With PW91, we obtain for TaCoGe2Si2 (space group R3m, #160) a volume of 16 Å³ per atom.

With MACE-MPA-0 (machine-learned potential), we obtain for PbZrO2Se (space group P4/mmm, #123) (at 20 GPa) a volume of 17 Å³ per atom.

With PBE, we obtain for Sc2GaN3 (space group Immm, #71) (at 20 GPa) a longest distance from Ga to its first shell of neighbours of 2.189 Å and a change in volume of -8.156 %.

With B3LYP, we obtain for Bi3Sb (space group R3m) (+1.5% biaxial strain in the (0001) plane) a calculated band gap of 0.0 eV.

With revPBE, we obtain for B2 NiAl (space group Pm-3m) a volume of 12 Å³ per atom. When it is measured, the volume is 11.96 Å³/atom (diffraction).

Calculations on B2 TiCo with PBEsol yield a volume of 13 Å³ per atom.

Calculations on In2SbBi (space group P4mm) (at 1.5 GPa) with optB86b-vdW yield a density of states at the Fermi level of 0.292 states/eV per atom.

Calculations on Sr2NbRuO6 (space group P4/mcc, #124) with PBEsol yield an energy of formation of -2.5 eV per atom.

With MACE-MPA-0 (machine-learned potential), we obtain for RuAl2 (space group I4/mmm, #139) (under uniaxial strain of -1.5% in the [100] direction) an energy relative to the unstrained cell of 2.085 meV/atom and a uniaxial stress, positive in tension of -3.311 GPa.

Calculations on Ag6ZnSi (space group Pmm2, #25) with PBE yield a lattice constant a of 2.950 Å, a lattice constant b of 9.141 Å, a lattice constant c of 5.074 Å, a density of 8.988 g/cm³, a mean distance to the nearest neighbour of 2.784 Å and a shortest distance from Zn to its first shell of neighbours of 2.745 Å.

Calculations on InAlPAs (space group P3m1, #156) (-1.6% biaxial strain parallel to (0001)) with revPBE+D3(BJ) yield a volume of 23 Å³ per atom.

Calculations on W2MoSi6 (space group C222) (+1.5% biaxial strain in the (100) plane) with PBEsol yield a longest distance from Mo to its first shell of neighbours of 2.714 Å and a strain normal to the (100) plane of -0.721 %.

With PBEsol, we obtain for Ni3PdInBi (space group P3m1, #156) a density of states within about 0.2 eV of the Fermi level of 0.643 states/eV per atom, a Drude plasma energy (mean over directions) of 4.523 eV, a Drude plasma energy (in the basal plane) of 4.972 eV, a Drude plasma energy (along c) of 3.453 eV, a resistivity times mean free path, ρλ (mean over directions) of 10.42 10⁻¹⁶ Ω m² and a resistivity times mean free path, ρλ (in the basal plane) of 8.796 10⁻¹⁶ Ω m².

With PBE, we obtain for HfNbO4 (space group P-4m2) (+1% uniaxial strain along [001]) a calculated band gap of 0.0 eV.

With GW (G₀W₀@PBE), we obtain for Ba2ZrPbO6 (space group Fm-3m, #225) (cell parameters taken from Ba2ZrTiO6) a calculated smallest direct gap of 4.254 eV.

With PBEsol+SOC, we obtain for Hg2SSe (space group P3m1, #156) (remark: doubtful: it includes the strain energy of another functional's geometry) an energy of formation of -0.2 eV per atom.